| Compound | Symmetry | Case | Method | Remark | Result | expt. |
|---|---|---|---|---|---|---|
| trigonal Al3AsP2 | P3m1, #156 | - | LDA | - | average volume per atom 21 Å3/atom | - |
| TaWS2Se2 | P3m1 | +1.5% biaxial strain in the (0001) plane | WC | - | electronic DOS in a window of about ±0.2 eV centered on the Fermi energy 0.432 states/eV per atom | - |
| MnSe2O6 | P21/c | - | WC | - | magnetic moment per atom 0.3 μB per atom | - |
| orthorhombic Ti2CO6 | C222, #21 | - | HSE06 | - | calculated Eg^dir 4.656 eV | - |
| rhombohedral HfTa2MoC4 | R3m, #160 | - | PBEsol | - | average volume per atom 11 Å3/atom | - |
| MoTe2 | P21/m | - | r²SCAN+D3(BJ) | - | electronic DOS in a window of about ±0.4 eV centered on the Fermi energy 0.302 states/eV per atom | - |
| monoclinic disilver carbonate | - | -1.6% uniaxial strain parallel to [010] | r²SCAN | - | effective mass of electrons 0.75 m₀ | - |
| tetragonal TiSF2 | P4/mmm, #123 | same cell size and shape as HfSF2 | WC | - | calculated Eg^dir 0.224 eV | - |
| triclinic Mg3SnGe2Si2N8 | P1, #1 | - | r²SCAN | doubtful | directionally averaged hole effective mass (harmonic mean) 1.202 m₀ | - |
| monoclinic Cu2InGaO4 | C2/m, #12 | +1% uniaxial strain parallel to [001] | r²SCAN | - | calculated band-gap energy 0.8 eV | - |
| trigonal Ga3N2P | P3m1, #156 | - | PBEsol | - | formation energy per atom -0.3 eV per atom | - |
| monoclinic Sc2GeSiO7 | C2/m, #12 | C2/m ordering, 100% unlike pairs | PBEsol | doubtful | directionally averaged hole effective mass (harmonic mean) 2.916 m₀ | - |
| monoclinic BiSbSe2Te | C2/m, #12 | uniaxial ε_[001] = -3%, ε⊥ = 0 | PET-OMAD-S+D3(BJ) (machine-learned potential) | - | ΔE vs. the undeformed cell 6.631 meV/atom; uniaxial stress (+ tensile, − compressive) -2.693 GPa | - |
| InTe | Pm-3m | - | revPBE | doubtful: it includes the strain energy of another functional's geometry | formation energy per atom 0.0 eV per atom | InTe (I4/mcm): formation enthalpy = -0.373 eV/atom (298 K) |
| orthorhombic Pb3HfTi2O9 | Cmmm, #65 | under an applied pressure of 8 GPa | SCAN | - | effective mass of electrons 0.72 m₀ | - |
| tetragonal SrCr2As2 | I4/mmm, #139 | +3.6% uniaxial strain parallel to [001] | PET-OMat-S (machine-learned potential) | doubtful: it relaxed to a cell whose proportions differ from the given one's by over 8% | average volume per atom 21 Å3/atom | - |
| tetragonal La2FeAlO6 | P4/mmm, #123 | - | HSEsol | doubtful | magnetic moment per atom 0.2 μB per atom | - |
| Hf5C2N3 | C2/m | -3% biaxial strain in the (001) plane | PBE | doubtful | ΔE vs. the undeformed cell 42.12 meV/atom | - |
| elpasolite cesium lithium lanthanum chloride | Fm-3m, #225 | - | PBEsol+D3(BJ) | - | average volume per atom 28 Å3/atom | - |
| rhombohedral ordered Ga0.5Al0.5Sb | R3m, #160 | -2% biaxial strain parallel to (0001) | PET-OMAD-S+D3(BJ) (machine-learned potential) | - | ΔE vs. the undeformed cell 8.345 meV/atom; average in-plane stress (σxx + σyy)/2 (tensile > 0) -2.425 GPa | - |
| tetragonal ordered KCl0.8I0.2 | P4/mmm, #123 | - | PET-MAD-S 1.6 (machine-learned potential) | - | stiffness matrix element C44 5.50 GPa | - |
| rhombohedral Na2TaNbO6 | R3, #146 | - | r²SCAN | doubtful: the k-points may have missed a band edge, or a crossing of bands | effective mass of electrons 2.85 m₀ | - |
| monoclinic HfPtS4 | P2/m, #10 | -1.5% biaxial strain parallel to (100) | rev-vdW-DF2 | - | effective mass of electrons 0.41 m₀ | - |
| B20 cobalt monosilicide | P213, #198 | - | MACE-MPA-0 (machine-learned potential) | - | bulk elastic modulus 254 GPa | bulk modulus = 207 GPa |